First-principles data

Calculations on lanthanum on the strontium site (10-fold site) in tetragonal Sr4As2O (I4/mmm, No. 139) (substituted fraction x = 1/20) with MACE-MPA-0 (machine-learned potential) yield a ΔE_sub of 0.06 eV. Calculations on orthorhombic SrCl2 (Pnnm, No. 58) with r²SCAN+D3(BJ)-ATM yield an average volume per atom of 32.1 Å³ per atom. Measurements on SrCl2 (Fm-3m) find a volume of 28.23 Å³/atom (diffraction). Calculations on cadmium on the copper site in tetragonal CuZnAl4 (I422, No. 97) (substituted fraction x = 1/4) with RPBE (remark: doubtful: it includes the strain energy of another functional's geometry) yield a ΔE_sub of 1.44 eV. Calculations on the MnP-type ZrTe (010) surface (t_film = 7.5 Å) with PBEsol yield a computed energy gap of 0.00 eV.